DFT results

Compound; Symmetry; Case; lab value; Method; Remark; Result
TiAlMo12; P2/m, no. 10; -; -; MACE-MPA-0 (machine-learned potential); -; "Voigt–Reuss–Hill shear modulus 104.7 GPa; E_VRH 278.0 GPa; highest Γ-point phonon frequency of the simulation cell 303.0 cm⁻¹; ΔH_mix relative to TiMo6 (R-3m) and AlMo6 (R-3m) -1.251 meV per atom; Voigt-Reuss-Hill Poisson ratio ν_VRH 0.328; longitudinal wave speed cL in a polycrystal 6.630 km s⁻¹"
La3IrO7; Cmcm, no. 63; -; -; DFT-PBEsol; -; incompressibility 126 GPa
strontium pyrotantalate; Cmcm, no. 63; -; a = 3.938, b = 27.199, c = 5.693 Å (on the paper's own axes); DFT-r2SCAN; -; "unit cell dimension a 3.964 Å; lattice parameter b 27.37 Å; lattice parameter c 5.713 Å; ρ 6.956 g/cm3; average nearest-neighbor distance 2.046 Å; average distance from Ta to its 6 nearest neighbors 2.000 Å"
ordered In0.5Ga0.5As0.375Sb0.625; P1, no. 1; Se_As (site 2 of 2), 1 in 6; -; vdW-DF-cx; doubtful: it includes the strain energy of another functional's geometry; energy of substitution -0.30 eV
Tl2HfSe3 (010) surface; P21/m, no. 11; 7.9 Å film; -; EV93; -; calculated lowest direct bandgap 2.228 eV
CaYTeSe; R3m, no. 160; -; -; DFT-r2SCAN; -; E_f -1.92 eV/atom
CaLa2ZrO6; R-3, no. 148; -; -; DFT-r2SCAN; -; V/N 14.9 Å³ per atom
calcium metastannate (100) surface; Pnma, no. 62; 5.7 Å film; CaSnO3 (Pnma): ionisation energy = 8.207 eV (film, 17 nm, in situ UPS); DFT-PBEsol; -; ionization potential 5.67 eV
Cd4ZnTe5; Cm; (010) surface, 4.5 Å film; -; rev-vdW-DF2; -; ionization potential 5.45 eV
B2 PdAl; -; Ge_Pd, 1 in 16; -; DFT-r2SCAN; doubtful; energy of substitution 2.57 eV
ordered Sn0.125Ge0.875Se; Pm, no. 6; neutral Va_Se (site 8 of 8), 32-atom cell, from the pure elements; -; rVV10; -; formation energy 2.21 eV
HfZr2PtTe8; P3m1, no. 156; neutral Va_Zr (site 2 of 2), 36-atom cell; -; rVV10; doubtful: the cell's symmetry or starting geometry may have kept it from a lower structure; average DOS within approximately ±0.4 eV of the Fermi level 0.426 states/eV per atom